Ba3BAsS7 in Pnma by r2SCAN+rVV10 -> rms displacement at 298 K (Ba, a) 0.117 Å, rms displacement at 298 K (Ba, b) 0.131 Å, rms displacement at 298 K (Ba, c) 0.112 Å, rms displacement at 298 K (B, a) 0.109 Å, rms displacement at 298 K (B, b) 0.117 Å, rms displacement at 298 K (B, c) 0.107 Å
BeCdSi2As4 in I-4 by r²SCAN -> highest phonon frequency 478 cm-1, highest longitudinal phonon frequency at gamma 478 cm-1, mean phonon frequency 242 cm-1, Debye temperature of the mean phonon frequency 463 K, widest phonon gap 100 cm-1, zero point energy 44.9 meV/atom
brownmillerite Ca2Fe2O5 by r2SCAN+U -> nearest neighbours (Fe–O) 1.85 Å, nearest neighbours (Ca–O) 2.32 Å
MnGaTeO6 in C2/c by r2SCAN+U -> rms displacement at 298 K (Te, a) 0.052 Å, rms displacement at 298 K (Te, b) 0.052 Å, rms displacement at 298 K (Te, c) 0.059 Å, rms displacement at 298 K (O, a) 0.071 Å, rms displacement at 298 K (O, b) 0.071 Å, rms displacement at 298 K (O, c) 0.075 Å
AgZnGaS3 in Cm by r2SCAN + SOC -> undoped carriers of each sign (900 K) 2.2e+16 per cm³
Bi2Ge3Te6 in R-3m by r2SCAN+rVV10 -> formation energy -0.1 eV per atom [measured: formation enthalpy -266.9 kJ/mol (powder, 298 K, EMF of concentration cells)]
LaYCu2O2S2 in P4mm by r²SCAN -> mean on site force constant (La) 205 N/m, mean on site force constant (Y) 191 N/m, mean on site force constant (Cu) 36 N/m, mean on site force constant (O) 174 N/m, mean on site force constant (S) 99 N/m
anti-ReO3 Cu3N, valence-band holes by r2SCAN + SOC (remark: The undoped crystal's own electrons and holes change the coefficient by 10 μV/K or more up to 10¹⁸ per cm³ at 300 K, up to 10²⁰ at 600 K and up to 10²⁰ at 900 K, and the second set's often at heavier doping and lower temperature too. Those values, of which some even have their sign reversed, hang on the gap, and on giving electrons and holes the same relaxation time. r2SCAN usually makes a gap too narrow. HSE06 gives these bands a gap of 0.76 eV) -> highest power factor over relaxation time (300 K) 13 ×10¹⁰ W/(m K² s), highest power factor over relaxation time (600 K) 34 ×10¹⁰ W/(m K² s), highest power factor over relaxation time (900 K) 56 ×10¹⁰ W/(m K² s)